First-principles data

Nb2TaTi3GeSi2 (space group Amm2) by PET-MAD-S 1.6 (machine-learned potential) => average volume per atom 16.0 Å^3/atom
GaPd2BaSb(100) (space group P4/nmm), slab thickness = 6.9 Å by GGA-PBEsol => density of states within about 0.2 eV of the Fermi energy 0.831 states/eV per atom
GaTi2C MAX phase, N replacing C (N_C), site fraction 1/8 by r²SCAN+D3(BJ)-ATM => ΔE_sub -2.13 eV
MnMgP(100) (space group P4/nmm), slab thickness = 5.6 Å by GGA-PBEsol => E_vac − E_F 4.08 eV
Cu5ScY4 (space group P4/mmm) by GGA-PBEsol => bulk modulus B_0 82 GPa
HgBa2AsSb (space group P-1), neutral Ba vacancy defect (Vac_Ba) (3-fold site), vs. pure elements, 30 atoms/cell by r²SCAN => formation energy 4.83 eV
Au2CuSn4 (space group C2/m) by HSE => density of states within about 0.4 eV of the Fermi energy 0.316 states/eV per atom
Ga2PdPt3Y2 (space group P3m1) by r²SCAN => cell parameter a 4.350 Å, c-axis lattice parameter 9.107 Å
Zr7C2N5 (space group C2/m) by r²SCAN => density of states within about 0.4 eV of the Fermi energy 0.268 states/eV per atom
PbSnTe2 (space group Amm2), sheet, 3 layers by HSE06@PBE => calculated lowest direct band-gap energy E_dir 0.715 eV
Nb3Se4 (space group P6_3/m), Rh replacing Nb (Rh_Nb), site fraction 1/12 by r²SCAN => ΔE_sub 1.77 eV
AlFe2Ti (space group P4/mmm) by DFT-LDA => density of states within about 0.4 eV of the Fermi energy 1.007 states/eV per atom, maximum spin magnetic moment on a single atom 0.370 Bohr magnetons
L10 HgPt(110), slab thickness = 4.2 Å by GGA-PBEsol (remark: doubtful) => density of states within about 0.2 eV of the Fermi energy 0.525 states/eV per atom
rhombohedral BiFeO3 (space group R3c), Na substituting for Fe, 1 in 8 by r²SCAN => total spin magnetic moment of the cell 3 Bohr magnetons, maximum spin magnetic moment on a single atom 3.882 Bohr magnetons
CdAuKS2(010) (space group P2/c), slab thickness = 21.4 Å by HISS => calculated lowest direct band-gap energy E_dir 3.562 eV
Pb7Se6Te(001) (space group C2/m), slab thickness = 9.6 Å by HISS => calculated lowest direct band-gap energy E_dir 1.558 eV
InNaSeTe (space group Cc), neutral Se vacancy defect (Vac_Se), vs. pure elements, 32 atoms/cell by vdW-DF2 (remark: doubtful: it includes the strain energy of another functional's geometry) => formation energy 1.24 eV
Sc6InGaN8 (space group C2) by r²SCAN => avg. distance from In to its 6 NNs 2.298 Å, avg. distance from Ga to its 6 NNs 2.229 Å
ordered PbS0.25Te0.75(100) (space group C2/m), slab thickness = 14.5 Å by r²SCAN => IP 5.37 eV
α-Ta2C (space group P-3m1), Pb substituting for Ta, 1 in 18 by r²SCAN+SOC => density of states within about 0.4 eV of the Fermi energy 0.252 states/eV per atom
ordered PtSe1.75Te0.25 (space group P3m1), As replacing Se (As_Se) (site 1 of 7), site fraction 1/21 by DFT-LDA => density of states within about 0.4 eV of the Fermi energy 0.285 states/eV per atom
NbS3-I (space group P-1), Pb substituting for Nb (site 1 of 2), 1 in 8 by HSE06+D3(BJ) => calculated maximum gap around the Fermi energy 0.551 eV, calculated energy gap between occupied and unoccupied states 0.000 eV [experimental value: undoped NbS3 (P-1): band gap 1.0 eV (photoconduction edge)]
Rh6LaSe8 (space group R-3) by optB88-vdW => density of states within about 0.4 eV of the Fermi energy 0.484 states/eV per atom
Ga3CuEu(100) (space group I4mm), slab thickness = 4.2 Å by r²SCAN (remark: not the ground state) => calculated energy gap 0.00 eV
hexagonal lithium peroxide (space group P6_3/mmc), Sc replacing Li (Sc_Li) (site 1 of 2), site fraction 1/16 by DSH => calculated maximum gap around the Fermi energy 5.112 eV, calculated energy gap between occupied and unoccupied states 5.112 eV, total spin magnetic moment of the cell 2 Bohr magnetons, maximum spin magnetic moment on a single atom 0.702 Bohr magnetons [experimental value: undoped LiO (P63/mmc): optical gap 3.0 eV (powder, 295 K, UV/Vis diffuse reflectance)]
InTlF3(010) (space group C2/m), slab thickness = 6.5 Å by HSE => calculated lowest direct band-gap energy E_dir 2.744 eV
Bi2Si2O7 (space group C2/m) by r²SCAN => average volume per atom 13.9 Å^3/atom
Ga5P2Sb3 (space group Imm2) by HLE16 => hole effective mass (harmonic mean over directions) 0.087 mₑ
Ni4MgP2(11-20) (space group R-3m), slab thickness = 9.4 Å by r²SCAN => average nearest-neighbor distance 2.282 Å, z_max − z_min of the slab's atomic positions 7.852 Å, shortest nearest-neighbor distance 2.187 Å
Au8Ag (space group I4/mmm), (110) surface, 18.3 Å film by WC (remark: doubtful) => density of states within about 0.2 eV of the Fermi energy 0.258 states/eV per atom
ScTiO (space group P4/nmm), (110) surface, 6.6 Å film by GGA-PBEsol => E_vac − E_F 3.16 eV
InHf4MgN2(11-20) (space group P-6m2), slab thickness = 6.4 Å by HSE => E_vac − E_F 3.27 eV